Calculations on Nd2MgGeO6 in P21/c with HSE06 yield a volume of 11 Å3/atom.

Calculations on Ir2Si3S3 in R-3 with r2SCAN yield a volume of 17 Å3/atom.

Calculations on Cs7CaTe5F23 in P-1 with r2SCAN+rVV10 yield a volume of 21 Å3/atom.

With r2SCAN, we obtain for HfTi<sub>2</sub>Ni<sub>2</sub> in C2/m a volume of 15 Å3/atom.

With r2SCAN, we obtain for Mg<sub>4</sub>SnTaN<sub>6</sub> in C2 a volume of 11 Å3/atom.

Calculations on monoclinic Ga<sub>2</sub>S<sub>3</sub> with r2SCAN yield a volume of 22 Å3/atom. As measured, it has a volume of 21.34 Å³/atom (294 K, diffraction).

Calculations on NdSbSiO6 in P312 with r2SCAN yield a volume of 12 Å3/atom.

Calculations on Ag<sub>4</sub>Zn<sub>4</sub>Sn<sub>3</sub>O<sub>12</sub> in P3m1 with HSE06 yield a volume of 14 Å3/atom.

With r2SCAN, we obtain for Y<sub>2</sub>TaGeC<sub>2</sub> in P6<sub>3</sub>/mmc a volume of 16 Å3/atom.

Calculations on Hf<sub>3</sub>GaGe<sub>3</sub>SiTe in I-4m2 with r2SCAN+rVV10 yield a volume of 19 Å3/atom.

With r2SCAN, we obtain for LiSrLa<sub>3</sub>ZnSb<sub>2</sub>O<sub>12</sub> in P2<sub>1</sub> a volume of 13 Å3/atom.

Calculations on Tl6Mo2O9 in Fm-3m with r2SCAN yield a volume of 22 Å3/atom.

Calculations on Ca<sub>3</sub>Pd<sub>15</sub>Bi<sub>2</sub> in P4/mmm with r2SCAN yield a volume of 17 Å3/atom.

With r2SCAN+D4, we obtain for ordered Hf<sub>2.5</sub>Ti<sub>0.5</sub>Te<sub>2</sub> in Cmmm a volume of 25 Å3/atom.

With r2SCAN+D4, we obtain for Ta<sub>4</sub>Sb<sub>7</sub>Se<sub>17</sub> in P3 a volume of 26 Å3/atom.

With r2SCAN+rVV10, we obtain for TlGa3(BO3)4 in R-3c a volume of 9 Å3/atom.

Calculations on MgNi<sub>26</sub>Pd<sub>2</sub>In<sub>8</sub>Ga<sub>3</sub>N<sub>8</sub> in Pm with r2SCAN yield a volume of 12 Å3/atom.

With HSE06+D3, we obtain for ordered ScGa<sub>0.5</sub>Al<sub>0.5</sub>O<sub>3</sub> in R3m a volume of 10 Å3/atom.

Calculations on Y2MgSiO6 in P21/c with r2SCAN yield a volume of 10 Å3/atom.

With r2SCAN, we obtain for Sc<sub>4</sub>SbS<sub>3</sub> in P6<sub>3</sub>/mmc a volume of 19 Å3/atom.

With HSE06, we obtain for Zn2Ti3O8 in P1 a volume of 11 Å3/atom.

Calculations on Li<sub>4</sub>Mg<sub>2</sub>GeSe<sub>2</sub> in P-3m1 with r2SCANh yield a volume of 19 Å3/atom.

With r2SCAN, we obtain for Ru<sub>3</sub>Rh in C2/m a volume of 14 Å3/atom.

Calculations on Y3C2 in P-3m1 with r2SCAN+rVV10 yield a volume of 21 Å3/atom.